Computed values

In experiments on WSeS (P3m1), the optical gap is 1.84 eV (film, 1 layer, photoluminescence band centre).
Q: What does DD-RSH-CAM with spin-orbit coupling give for WSeS (tungsten sulfoselenide) in P-3m1, trigonal?
A: The calculated electronic band gap is 1.37 eV.

Task: estimate the HSE06 result for Sc2SiO5 in P21/c.
Answer: calculated electronic band gap 5.98 eV

Task: estimate the HSE06 result for AlZr12Sn2RuO32 in Fmm2.
Answer: calculated electronic band gap 2.65 eV

Task: estimate the r2SCAN result for Zr3Pt2CuInSn2 in Imm2.
Answer: calculated electronic band gap 0.59 eV

In experiments on Nd2O3 (P-3m1), the band gap is 4.6 eV.
Q: What does HSE06 give for Nd2O3 (neodymium oxide) in R-3c, rhombohedral (remark: 4f levels left out)?
A: The calculated electronic band gap is 5.27 eV.

Task: estimate the HSE06 result for Mn3(BO3)2 in Pnnm.
Answer: calculated electronic band gap 4.23 eV

Task: estimate the r2SCAN result for K2S2O7 in C2/c.
Answer: calculated electronic band gap 6.28 eV

As measured, SnTe (phase not stated) has a band gap of 0.3 eV (4.2 K, direct, band order inverted at L).
Q: What does rev-vdW-DF2 give for SnTe (tin telluride) in P41212, tetragonal?
A: The calculated electronic band gap is 0.33 eV.

Q: What does DD-r2SCANH give for B2ONF in Cmcm, orthorhombic?
A: The calculated electronic band gap is 9.04 eV.

Task: estimate the HSE06 result for KNaSi2O5 in P-1, triclinic.
Answer: calculated electronic band gap 6.18 eV

Task: estimate the r2SCAN result for Zr3In2C2 in R-3m, rhombohedral.
Answer: calculated electronic band gap 0.00 eV

Task: estimate the r2SCAN+rVV10 result for AgRh3V2O10 in R-3m.
Answer: calculated electronic band gap 0.60 eV

Q: What does r2SCAN give for CsRh16Al12As4 in P4/mmm, tetragonal?
A: The calculated electronic band gap is 0.00 eV.

Task: estimate the GW (G₀W₀@r2SCAN) result for ordered Mg0.75Zn0.25O in I4/mmm, tetragonal (start: r²SCAN).
Answer: calculated electronic band gap 5.36 eV

In experiments on Nb2O5 (phase not stated), the band gap is 3.49 eV.
Q: What does HSE06 give for R-niobium pentoxide?
A: The calculated electronic band gap is 3.61 eV.

Q: What does r2SCAN give for Ni6BP2 in P-62m, hexagonal?
A: The calculated electronic band gap is 0.00 eV.